formula; symmetry; system; functional; remark; result; lab value
MnTiAsP; #156; -; MACE-MPA-0 (machine-learned potential); -; average volume per atom 16 A^3/atom; -
Mg3ZnO4; Pmm2; -; PBE0@PBE; -; computed electronic band gap 4.4 eV; -
Ga5P3As2; #44; -; PBE0+D4; -; computed electronic band gap 2.8 eV; GaAs0.4P0.6 (alloy, F-43m): band gap = 2.1 eV (300 K)
InAuO; #67; -; GGA-PBEsol; -; average volume per atom 20 A^3/atom; -
CuAu-ordered CuInSe2; -; at 0.5 GPa; GGA-PBEsol; without LO-TO splitting; highest phonon wavenumber at q = 0 (without LO–TO splitting) 212 1/cm; CuInSe2 (I-42d) at ambient pressure: highest zone-centre phonon = 212 cm⁻¹ (unpolarised far-infrared reflectivity)
Li2SnMoO6; #148; -4.5% biaxial strain in (0001), no Poisson relaxation; DFT-LDA; -; lowest zone-center optical phonon frequency (negative if imaginary) 176.8 1/cm; -
GeSiC2; #160; -; r2SCAN meta-GGA; -; computed minimum direct band gap 3.095 eV; -
Co2NiSi6; #63; -; GGA-PBEsol; -; heat of formation -0.5 eV per atom; -